Hg6Cs2S7 (P4_2nm) | rVV10 | volume 29 Å³ per atom [experiment: volume 27.62 Å³/atom (215 K, diffraction)]
α-germanium monotelluride (R3m) | AM05 | calculated least direct gap 0.56 eV
molybdenum boron carbide (Mo2BC) (Cmcm) | r2SCAN+D3 | longitudinal speed of sound 8.37 km/s | transverse speed of sound 4.82 km/s | Debye temperature 732 K [experiment: Debye temperature 529 K (complex orthorhombic, calorimetric, nominal composition)]
ZrIrSn (P-62c) | RPBE | lattice constant a 7.432 Å | lattice constant c 7.455 Å [experiment: a = 7.321, c = 7.322 Å (single crystal, single-crystal X-ray diffraction)]
fluorite-type titanium dihydride | LDA | formation energy -0.7 eV per atom [experiment: formation enthalpy -144 kJ/mol (cubic, 298 K)]
monoclinic cupric fluoride | optB86b-vdW | spin moment of Cu 0.61 μB [experiment: ordered moment 0.75 μB (monoclinic distorted rutile, for Cu, neutron powder diffraction)]
α-KHF2 (I4/mcm) | GGA-PBE (remark: the highest of several in any direction) | LO phonon at Γ 1722 cm⁻¹
MAX-phase GaTi2N | PBEsol, Reuss's bound at 300 K, on the crystal relaxed again in that | bulk modulus 164 GPa [experiment: bulk modulus 189 GPa (hexagonal, fit to compression data up to about 50 GPa)]